First-principles data

- DyAg3Ga2 (P6/mmm): DFT (r2SCAN) magnetic moment per atom 0.79 μ_B/atom
- Li2InAlSe4 (I-4): PBEsol+D3 effective mass of electrons 0.25 m0
- PtPd5 (P-6m2): SCAN density of states within about 0.2 eV of the Fermi energy 2.009 states/eV per atom
- V2WTa2 (R-3m), on the lattice of V2WMo2: vdW-DF-cx density of states within about 0.2 eV of the Fermi energy 1.173 states/eV per atom
- Mo2P3 (P-6m2), +2.25% biaxial strain in the (0001) plane: hybrid DFT (HSE06) density of states within about 0.2 eV of the Fermi energy 0.140 states/eV per atom, strain energy per atom 14.74 meV atom⁻¹, mean in-plane stress (negative in compression) 6.671 GPa
- FeTaF6 (Fm-3m): r²SCAN+rVV10 volume 16.0 A^3/atom
- CsYTe2 (P-3m1): DFT (r2SCAN) formation energy -1.65 eV atom⁻¹
- ordered Sr0.5Ca0.5Ga (Amm2): DFT (PBEsol) lowest Γ-point phonon frequency excluding acoustic modes (imaginary reported as negative) 100.8 1/cm
- ZrAsP (P4/nmm): DFT (LDA) volume 16.9 A^3/atom
- BaAuInGa2 (Imm2): DFT (r2SCAN) volume 24.3 A^3/atom
- Pb2TeCl2 (P-3m1): DFT (PBEsol) lowest Γ-point phonon frequency excluding acoustic modes (imaginary reported as negative) 45.37 1/cm, mean electronic dielectric constant ε∞ 8.923, direction-averaged lattice contribution to the thermal conductivity at 300 K 0.645 W/(m K), κL perpendicular to c at 300 K 0.721 W/(m K), κL along the c axis at 300 K 0.494 W/(m K), average κL at 300 K (isotopically pure) 0.645 W/(m K)
- chalcopyrite LiInTe2 (I-42d): hybrid DFT (HSE06) volume 33.2 A^3/atom
- Ga4TeSeS2 (Cm), -1% biaxial strain in the (100) plane: r²SCAN+D3(BJ) volume 24.6 A^3/atom
- ZrPd3Au2 (Cmmm), -2% biaxial strain in the (001) plane: OFR2 density of states within about 0.2 eV of the Fermi energy 0.365 states/eV per atom, strain energy per atom 9.262 meV atom⁻¹, mean in-plane stress (negative in compression) -4.819 GPa
- Ba2AuIn3 (Cm), at 2 GPa: PET-OMat-S (machine-learned potential) lowest Γ-point phonon frequency excluding acoustic modes (imaginary reported as negative) 48.32 1/cm
- Ba3Ti2O7 (Fmm2): DFT (PBEsol) lowest Γ-point phonon frequency excluding acoustic modes (imaginary reported as negative) 76.46 1/cm, mean electronic dielectric constant ε∞ 5.500, mean long-wavelength refractive index 2.345
- Y2Ag2Ga (Cmmm): DFT (r2SCAN) volume 22.3 A^3/atom
- ZrInAl2 (I-4m2): HISS (remark: without LO-TO splitting) highest optical phonon frequency at Γ 322 1/cm
- zinc germanium dinitride (R-3m): DFT (r2SCAN) volume 9.5 A^3/atom [measured: ZnGeN2 (Pna21): volume = 11.40 Å³/atom (diffraction)]
- CaAlSnH (P3m1): DFT (PBEsol) (remark: doubtful: two programs disagree under PBEsol) hole effective mass (harmonic mean over directions) 0.158 m0
- Cs2KLa3Te3Se3 (P1): hybrid DFT (HSE06) (remark: doubtful: it includes the strain energy of another functional's geometry) alloy formation enthalpy from the C2/m parent compounds Cs2KLa3Te6 and Cs2KLa3Se6 7.283 meV atom⁻¹
- Ba5Sb4O15 (P-3m1): DFT (PBEsol) lowest Γ-point phonon frequency excluding acoustic modes (imaginary reported as negative) 56.06 1/cm
- CaAs2 (P21/m): rSCAN (remark: doubtful: it includes the strain energy of another functional's geometry) formation energy -0.85 eV atom⁻¹
- LiNbIrGa (F-43m): DFT (PBEsol) (remark: doubtful) mean electronic dielectric constant ε∞ 24.13, direction-averaged lattice contribution to the thermal conductivity at 300 K 19.98 W/(m K), average κL at 300 K (isotopically pure) 20.56 W/(m K), mean long-wavelength refractive index 4.912
- GaPSiS (P3m1): r²SCAN+rVV10 theoretical minimum vertical band gap 2.318 eV
- In3AlSb3As (Cm): TASK effective mass of electrons 0.06 m0
- In2AlN3 (P-3m1): PET-MAD-S 1.6 (machine-learned potential) direction-averaged lattice contribution to the thermal conductivity at 300 K 5.823 W/(m K), κL perpendicular to c at 300 K 5.575 W/(m K), κL along the c axis at 300 K 6.319 W/(m K), average κL at 300 K (isotopically pure) 5.826 W/(m K)
- YSeI (Pmmn), -3% biaxial strain in the (001) plane, other dimensions held: HSE06+D3 theoretical Eg 2.87 eV
- LiIrTe2 (R-3m): DFT (r2SCAN) hole effective mass (harmonic mean over directions) 0.698 m0
- Sc2AlIn (Fm-3m): r²SCAN+SOC formation energy -0.49 eV atom⁻¹
- Nb2W4Mo3 (P-3m1): r²SCAN+SOC density of states within about 0.2 eV of the Fermi energy 0.435 states/eV per atom
- TiPtHg (P4/nmm): DFT (PBEsol) volume 17.3 A^3/atom